cobalt chloride (CoCl₂), atomically thin sheet, +1% in-plane uniaxial strain perpendicular to the shortest lattice vector by r2SCAN => largest atomic spin magnetic moment 2.633 μB
vanadium disulfide (VS₂) (No. 164), +3.6% biaxial strain in (0001), no Poisson relaxation by LDA => Fermi-level density of states 0.949 states/eV per atom, average electron speed at the Fermi level 2.643 10⁵ m/s, half-trace of the in-plane stress tensor (compression negative) 7.796 GPa
WRe2S3Se3, sheet, +2% biaxial strain in its plane by PET-OMAD-S (machine-learned potential) => strain energy per atom 11.45 meV/atom, average in-plane stress σ2D (+ tensile, − compressive) 2.984 N/m
Na₂V₃S₆Te (No. 189), under +3.38% shear between [0001] and [11̄00] by LDA => density of states within about 0.4 eV of the Fermi energy 0.388 states/eV per atom, strain energy per atom 0.643 meV/atom, σ_shear 0.348 GPa
B₄N₃As (No. 187) by PBE0 (remark: doubtful) => calculated smallest direct gap 0.960 eV
Al₂Cu (No. 12), biaxial ε∥ = -0.5%, (001) plane by r2SCAN => cell volume per atom 14.1 Å^3/atom [observed: unstrained Al2Cu (I4/mcm): volume 14.96 Å³/atom (diffraction)]
ScInAl₂N₄ (No. 156) by rSCAN => calculated electronic band gap 2.15 eV
Hf2ZrWN4 (P2/m) by optB86b-vdW (remark: doubtful: it includes the strain energy of another functional's geometry) => enthalpy of formation -1.52 eV/atom
MgTi₂O₄ (No. 227) by PBEsol (remark: doubtful) => cell volume per atom 10.7 Å^3/atom
Ac₂ZnSn (No. 225) by r2SCAN => K0 47 GPa
NaLiMg2F6 (Amm2), +1% biaxial strain in the (100) plane by r2SCAN => largest Li–ligand distance in the first coordination shell 1.976 Å
Cd2ZnSeTe2 (P3m1) by Stillinger-Weber (force field) => softest optical mode frequency at q = 0 (negative if unstable) 25.71 cm-1
TiGe3O8 (C2/m) by PBE => softest optical mode frequency at q = 0 (negative if unstable) 109.7 cm-1
Ba₃SeTe₂ (No. 187) by PBE => K0 30 GPa
Mg₁₀GeBi (No. 5), at 4.5 GPa by PBE => largest Ge–ligand distance in the first coordination shell 3.127 Å, volumetric change -8.984 %
InGa₄N₅ (No. 82) by PBEsol0 => calculated electronic band gap 3.06 eV [observed: In0.20Ga0.80N (alloy, P63mc): band gap 2.4 eV (film, 298 K, n-type, corrected for Fermi energy using interpolated electron mass, resonant Raman scattering)]
ZrSi₃Ge₄ (No. 156) by rSCAN (remark: doubtful: it includes the strain energy of another functional's geometry) => enthalpy of formation 0.18 eV/atom
TaVO₅ (No. 6) by PBE => hole eff. mass (directional harmonic avg.) 1.986 m_e
MnFe₂ (No. 164) by LDA => density of states within about 0.2 eV of the Fermi energy 1.454 states/eV per atom, average electron speed at the Fermi level 2.525 10⁵ m/s, spin polarisation near the Fermi level 43.05 %, largest atomic spin magnetic moment 1.963 μB
WTiSSe₃ (No. 156), biaxial ε∥ = +2%, (0001) plane by GFN1-xTB (tight binding) => cell volume per atom 18.8 Å^3/atom
layered lithium nickel oxide by SevenNet-0 (machine-learned potential) => cell volume per atom 8.7 Å^3/atom
Ce2SnSiO8 (I-4m2), -1% biaxial strain in the (110) plane by SevenNet-0 (machine-learned potential) => softest optical mode frequency at q = 0 (negative if unstable) 77.53 cm-1
HZO (HfZrO₄) (No. 7), biaxial ε∥ = +1.5%, (100) plane by HSE06@PBE => calculated electronic band gap 5.70 eV
Cs₂TlBiBr₆ (No. 225), biaxial ε∥ = -1.5%, (001) plane by HSE06@PBE => calculated smallest direct gap 2.037 eV
PtPdSi (No. 216), +3% biaxial strain in (001), no Poisson relaxation by BLYP => density of states within about 0.2 eV of the Fermi energy 0.476 states/eV per atom, average electron speed at the Fermi level 6.735 10⁵ m/s, half-trace of the in-plane stress tensor (compression negative) 7.584 GPa
niobium disulfide (NbS₂), atomically thin sheet by PET-MAD-S 1.6 (machine-learned potential) => softest optical mode frequency at q = 0 (negative if unstable) 225.9 cm-1
Zn₃CSe (No. 47) by MACE-MPA-0 (machine-learned potential) => enthalpy of formation 0.29 eV/atom
orthorhombic perovskite barium titanate by PBEsol => energy relative to the Pm3̄m phase -3.47 meV/atom
Sc₂InN₃ (No. 139) by PET-OMAD-S (machine-learned potential) => cell volume per atom 11.6 Å^3/atom
TaWN₂ (No. 8), biaxial ε∥ = -1.6%, (001) plane by MACE-MPA-0 (machine-learned potential) => strain energy per atom 4.879 meV/atom, half-trace of the in-plane stress tensor (compression negative) -4.103 GPa
face-centered cubic aluminum by PBEsol => stiffness matrix element C44 38.55 GPa, Voigt-Reuss-Hill Poisson ratio ν_VRH 0.317, longitudinal sound speed in the polycrystalline material 6.819 km/s, S-wave velocity of the polycrystalline material 3.527 km/s, θD from the mean sound velocity 464.8 K [observed: C44 28.5 GPa (fcc), Poisson's ratio 0.34 (face-centered cubic), longitudinal speed of sound 6.42 km/s (polycrystal, 295 K), transverse speed of sound 3.13 km/s (polycrystal, commercial purity foil, ultrasonic velocity), Debye temperature 385 K (calorimetric)]
CdHg₂Zn₂S₅ (No. 44), biaxial ε∥ = -1.5%, (010) plane by PBE+D3(BJ) => hole eff. mass (directional harmonic avg.) 0.248 m_e